First-principles data

Compound  Symmetry  Theory  Remark  Maximum zone-center phonon frequency (no LO-TO splitting) [cm⁻¹]  measured
cubic HgTe (mercury(II) telluride)  F-43m  GGA-PBEsol  without LO-TO splitting  111  HgTe (zinc blende, F-43m): highest zone-centre phonon = 116 cm⁻¹ (film, 1.5 K, resonant Raman scattering)